Calculated properties

HSEsol run on Na4OI2 (I4/mmm), Se substituting for I, 1 in 10 finished: computed widest gap in the density of states around E_F = 3.244 eV, computed occupied-unoccupied gap = 0.000 eV, total spin magnetic moment of the cell = 1 μ_B, highest spin moment of any atom = 0.295 μ_B
HSEsol run on In8TeS3Se4 (Pm, no. 6), point defect Va_Se^{×} (site 3 of 4), 32-atom supercell finished: computed widest gap in the density of states around E_F = 0.833 eV, computed occupied-unoccupied gap = 0.833 eV
HSE06+D3(BJ) run on SiSSe (Cmmm, no. 65), point defect As_Se, 1/16 substitution (remark: doubtful) finished: computed widest gap in the density of states around E_F = 1.778 eV
HSE06 run on scheelite-type CaMoO4 (I41/a), Cr substituting for Mo, 1 in 4 finished: computed widest gap in the density of states around E_F = 3.831 eV, computed occupied-unoccupied gap = 3.831 eV [experiment: undoped CaMoO4 (I41/a): band gap = 4.76 eV (single crystal, optical absorption edge)]
PBEsol run on α-GeTe (R3m), Ti substituting for Ge, 1 in 16 (remark: doubtful) finished: computed widest gap in the density of states around E_F = 0.451 eV [experiment: undoped GeTe (R3m): optical gap = 0.5 eV]
MN15 run on In2GaTeSe2 (P3m1, no. 156) finished: computed widest gap in the density of states around E_F = 1.972 eV, computed occupied-unoccupied gap = 1.972 eV
GW (G₀W₀@r2SCAN) run on Ba3Y4O9 (R3, no. 146) finished: computed widest gap in the density of states around E_F = 4.547 eV, computed occupied-unoccupied gap = 4.547 eV [experiment: band gap = 5.59 eV (powder, diffuse reflectance)]
HSE06 run on Li2ZnGeSe4 (Pc), Sb substituting for Se (site 3 of 4), 1 in 16 finished: computed widest gap in the density of states around E_F = 1.270 eV, computed occupied-unoccupied gap = 1.270 eV, total spin magnetic moment of the cell = 1 μ_B, highest spin moment of any atom = 0.345 μ_B [experiment: undoped Li2ZnGeSe4 (monoclinic, Pc): band gap = 2.5 eV (approximate value)]
CAM-B3LYP run on Cu10In5B5Se18Br2 (P1, no. 1), middle impurity pair finished: computed widest gap in the density of states around E_F = 3.773 eV, computed occupied-unoccupied gap = 3.773 eV
r²SCAN run on CdZn4S5 (Cm, no. 8), point defect Cd_Zn^{×} (site 1 of 4), 30-atom supercell finished: computed widest gap in the density of states around E_F = 2.296 eV, computed occupied-unoccupied gap = 2.296 eV [experiment: CdZn4S5 (alloy, F-43m): band gap = 3.25 eV (film, 190 nm, optical absorption)]
r²SCAN run on Sn2TiO4 (P42/mbc), Fe substituting for Sn, 1 in 8 finished: computed widest gap in the density of states around E_F = 0.922 eV, computed occupied-unoccupied gap = 0.922 eV [experiment: Sn2TiO4 (P42/mbc): optical gap = 1.5 eV (roughly, the onset of the photovoltage, at an unstated temperature, by surface photovoltage spectroscopy, on a powder)]
r²SCAN run on Hg3Zn5SSe7 (Pm), neutral S interstitial, 32-atom cell finished: computed widest gap in the density of states around E_F = 0.707 eV, computed occupied-unoccupied gap = 0.707 eV
DD-RSH-CAM run on GaAlS3 (Cmc2_1, no. 36) finished: computed widest gap in the density of states around E_F = 3.970 eV, computed occupied-unoccupied gap = 3.970 eV
mBJ run on MgInAlTe4 (I-4, no. 82) finished: computed widest gap in the density of states around E_F = 1.999 eV, computed occupied-unoccupied gap = 1.999 eV
HSE06 run on TiRuFeGe (F-43m, no. 216) finished: computed widest gap in the density of states around E_F = 1.343 eV, computed occupied-unoccupied gap = 1.343 eV
DSH run on BiInTe3 (P-1), neutral Te vacancy (next to 1 In), 30-atom cell finished: computed widest gap in the density of states around E_F = 1.238 eV, computed occupied-unoccupied gap = 1.238 eV